With PBE, we obtain for an ultrathin sheet of Sb2SeTe2 (both in-plane lattice constants changed by -0.5%) a strain energy of 0.417 meV/atom and a mean in-plane stress (σ_xx + σ_yy)/2 (negative in compression) of -0.402 N/m.
With PBE, we obtain for SrFeNC2 (space group P4/mmm) (with the lattice vectors of SrFeNO2) a total magnetic moment per atom of 0.44 μB/atom.
With PBEsol, we obtain for L12 Fe3Ni (remark: doubtful) an average electron speed at the Fermi level of 2.471 10⁵ m/s.
With PET-MAD-S 1.6 (machine-learned potential), we obtain for AgZn (space group P4/mmm) (remark: without LO-TO splitting) a highest-frequency Γ mode without LO–TO splitting of 153 cm⁻¹.
Calculations on MnCdNF (space group P-6m2) (at 5 GPa) with PBEsol yield a total magnetic moment per atom of 1.25 μB/atom.
With RPBE, we obtain for barium titanium lead oxide (Ba3Ti2PbO9) (space group Cmmm) an orientationally averaged effective hole mass (harmonic average) of 1.462 m0.
As measured, Na3Sb (P63/mmc) has a band gap of 1.1 eV (α). Calculations on hexagonal Na3Sb (space group P63/mmc) with GW (G₀W₀@PBE) yield a calculated bandgap energy of 1.04 eV.
Experiment gives Sr2NiWO6 (tetragonal double perovskite, I4/m) a density of 6.97 g/cm³ (powder, nanostructure, 292 K, X-ray density, nanocrystalline, 49 nm crystallites, XRD Rietveld refinement). With r2SCAN, we obtain for cubic Sr2NiWO6 (space group Fm-3m) a density of 6.937 g/cc, a mean nearest-neighbour (NN) spacing of 2.104 Å, a length of lattice vector a of 7.894 Å and an average distance from the Sr site to its 12 nearest neighbors of 2.791 Å.
Calculations on niobium molybdenum arsenide (NbMoAs4) (space group Cm) (-1.2% [010] uniaxial strain) with PBEsol yield a calculated bandgap energy of 0.00 eV.
Calculations on SrGeTeS6 (space group P312) with HSE06@PBE yield a calculated bandgap energy of 0.93 eV.
As measured, unstrained Sb2S3 (Pnma) has a band gap of 1.62 eV. Calculations on Sb2S3 (space group C2/m) (-4.5% [100] uniaxial strain) with GW (G₀W₀@PBE) yield a calculated bandgap energy of 1.19 eV.
Experimentally, NiSi2 (Fm-3m) has a volume of 13.17 Å³/atom (diffraction). Calculations on NiSi2 (space group Fm-3m) with BLYP yield a cell volume per atom of 14.3 Å³ per atom.
Experiment gives Bi (rhombohedral A7, R-3m) a density of 9.803 g/cm³ (298 K). Calculations on Bi (space group P63/mmc) with PBE yield a density of 10.97 g/cc, a mean nearest-neighbour (NN) spacing of 3.524 Å, a length of lattice vector a of 3.524 Å, a cell parameter along the c axis of 5.882 Å and a shortest Bi–X distance (X any atom) of 3.524 Å.
Measurements on Cu2ZnSnS4 (I-4) find a formation enthalpy of -467.6 kJ/mol. With PBE+D3, we obtain for kesterite Cu2ZnSnS4 an E_f of -0.54 eV per atom.
In the lab, PbTiO3 (tetragonal perovskite, P4mm) shows a bulk modulus of 88 GPa (single crystal, Brillouin light scattering). Calculations on cubic PbTiO3 (space group Pm-3m) with optB88-vdW yield a compression modulus of 177 GPa.
As measured, PbAl2S4 (tetragonal) has a density of 4.17 g/cm³ (directly measured, not X-ray). With PBEsol, we obtain for PbAl2S4 (space group Cccm) a length of lattice vector a of 5.919 Å, a b of 10.29 Å, a cell parameter along the c axis of 10.35 Å, a density of 4.105 g/cc, a mean nearest-neighbour (NN) spacing of 2.369 Å and a shortest Al–X distance (X in the first shell) of 2.248 Å.
Calculations on Ga2Al2GeO8 (space group C2/m) (-2.4% uniaxial strain along [001]) with MACE-MPA-0+D3(BJ) (machine-learned potential) yield a cell volume per atom of 10.6 Å³ per atom.
With PBEsol, we obtain for cobalt platinum ruthenium silicide (CoPt2RuSi4) (space group Pm) (at 6 GPa) a total magnetic moment per atom of 0.00 μB/atom.
Calculations on ordered Mg0.6Zn0.4O (space group R-3m) with LDA (remark: doubtful: it includes the strain energy of another functional's geometry) yield an E_f of -2.52 eV per atom.
Experimentally, Al2Pt (Fm-3m) has a band gap of 0 eV (a metal, no gap). Calculations on CaF2-type Al2Pt with PBEsol yield a calculated bandgap energy of 0.00 eV.
Calculations on AlBN2 (space group R3m) (under biaxial strain of -1% in the (0001) plane) with TPSS yield a CBM effective mass of 0.42 m0.
Calculations on WSiGe (space group P3212) (ε = +1.5% along [0001], all other strain components zero) with r2SCAN yield a mean nearest-neighbour (NN) spacing of 2.635 Å, a shortest W–X distance (X in the first shell) of 2.637 Å and a longest W bond length in the first coordination shell of 2.744 Å.
With optB88-vdW, we obtain for ordered HfS1.5Se0.5 (space group P3m1) (at 4 GPa) a calculated bandgap energy of 0.26 eV.
Calculations on a sheet of ZrTiSn2S8 (-1.5% biaxial strain in its plane) with HSE06 yield an ionization potential (IP) of 6.96 eV.